Calculated properties

Q: What does DFT-LDA give for BAlP2 (R3m)?
A: The hole mass (harmonic mean over directions) is 0.349 m_e.

In experiments on AlP (F-43m), the microindentation hardness is 5.5 GPa and the Debye temperature is 687 K (300 K).
Q: What does DFT-LDA give for zinc-blende AlP?
A: The Poisson's ratio (Hill average) is 0.277, the Vickers hardness (empirical estimate) is 7.098 GPa, the longitudinal speed of sound in a polycrystal is 7.987 km/s, the transverse speed of sound in a polycrystal is 4.437 km/s and the elastic Debye temperature is 540.6 K.

Task: estimate the r²SCAN result for LuTlSe2 (R-3m, no. 166) (at the lattice parameters of ScTlSe2).
Answer: mean distance to the nearest neighbour 2.892 Å and mean distance from the Lu site to its 6 nearest neighbours 2.781 Å

Task: estimate the PET-OMAD-S (machine-learned potential) result for ordered Hg0.5Mg0.5S (R3m, no. 160).
Answer: elastic constant C44 13.84 GPa, Poisson's ratio (Hill average) 0.377, longitudinal speed of sound in a polycrystal 3.920 km/s, transverse speed of sound in a polycrystal 1.743 km/s and elastic Debye temperature 203.4 K

Q: What does GGA-PBEsol give for body-centered cubic V?
A: The density of states within about 0.4 eV of the Fermi level is 1.559 states/eV per atom.

Task: estimate the GGA-PBEsol result for cristobalite-type BPO4 (I-4) (+1.5% biaxial strain in the (001) plane).
Answer: mean electron mass 0.58 electron masses

In the lab, HfN (Fm-3m) shows a band gap of 0 eV (a metal, no gap).
Q: What does LAK give for delta-HfN?
A: The calculated band gap is 0.0 eV.

In experiments on GeTe (Fm-3m) at ambient pressure, the volume is 27.16 Å³/atom (diffraction).
Task: estimate the r²SCAN result for α-GeTe (pressurized to 3 GPa).
Answer: volume 26 Å³ per atom

Q: What does GGA-PBEsol give for ordered Hf0.5Ti0.5N (P4/nmm, no. 129) (m/n superlattice, m = 2, n = 2)?
A: The energy of formation is -1.9 eV per atom.

In the lab, RbCl (Fm-3m) at ambient pressure shows a bulk modulus of 15.6 GPa (ultrasonic).
Q: What does PET-OMAD-S (machine-learned potential) give for rock-salt RbCl (Fm-3m, no. 225) (pressurized to 0.5 GPa)?
A: The bulk modulus is 18 GPa.

When Pd (Fm-3m) is measured, the shear modulus is 44 GPa (ultrasonic pulse-echo overlap), the Young's modulus is 112 GPa (fcc, 298 K), the C11 is 227.1 GPa (cubic, single crystal) and the C12 is 176 GPa (fcc, 298 K).
Q: What does BLYP give for fcc Pd?
A: The density of states within about 0.2 eV of the Fermi level is 2.348 states/eV per atom, the mean Fermi velocity is 2.563 10⁵ m/s, the shear modulus (Hill average) is 27.63 GPa, the Young's modulus (Hill average) is 77.55 GPa, the elastic constant C11 is 153.3 GPa and the elastic constant C12 is 123.9 GPa.

Q: What does GGA-PBE give for ordered AlAs0.5P0.5 (R-3m, no. 166)?
A: The lowest optical phonon at the zone centre (negative if imaginary) is 130.9 cm⁻¹.